Simulation summary

compound	symmetry	case	measured	method	remark	result
HgCl2	-	sheet	-	r2SCAN	-	harmonic mean of the directional hole effective masses 1.379 m_e
ordered MnSb0.5As0.5	P-6m2, no. 187	-	-	r2SCAN	-	electronic density of states near the Fermi level (within about 0.2 eV) 0.470 states/eV per atom; average electron speed at the Fermi level 5.318 10⁵ m/s; spin polarization ratio near the Fermi energy -1.63 %; largest local magnetic moment (spin contribution) 3.616 μB
Ag4PdNiSn2	Pm, no. 6	-	-	PBEsol	-	shortest Sn–neighbor distance in the first coordination shell 2.738 angstrom; longest Sn–X distance (X = first-shell neighbor) 3.080 angstrom
rock-salt ScP	Fm-3m	-	volume 18.74 Å³/atom (diffraction)	r²SCAN+SOC	-	volume per atom 18.8 Å³ per atom
titanium orthosilicate	P2, no. 3	-	-	PBEsol	-	volume per atom 15.9 Å³ per atom
rhodium ditelluride	Pnnm, no. 58	under uniaxial strain of +1% in the [010] direction	-	PET-OMat-S (machine-learned potential)	-	strain-induced change in total energy 0.750 meV per atom; σ_uniaxial (tensile > 0) 1.026 GPa
ordered Mo0.5W0.5PBr	P-6m2, no. 187	-	-	LDA	-	electronic density of states near the Fermi level (within about 0.2 eV) 0.900 states/eV per atom
KLaHfPbO6	F-43m, no. 216	-	-	PBEsol	-	ΔEf -2.36 eV atom⁻¹
HfSTe	-	2D sheet, +0.5% in-plane biaxial strain	-	PBE	without LO-TO splitting	top zone-centre optical mode 280 1/cm
ordered InP0.5As0.5	Cm, no. 8	-	-	HSE06	-	calculated direct band gap 0.871 eV
ordered Mg0.75Zn0.25O	P4/mmm, no. 123	-	-	PBEsol	-	calculated electronic band gap 2.41 eV
ordered Hg0.5Cd0.5Se0.25S0.25Te0.5	Pmm2, no. 25	biaxial ε∥ = +1%, (001) plane	-	Stillinger-Weber (force field)	-	strain-induced change in total energy 1.138 meV per atom; average of the two in-plane principal stresses (tension taken as positive) 0.609 GPa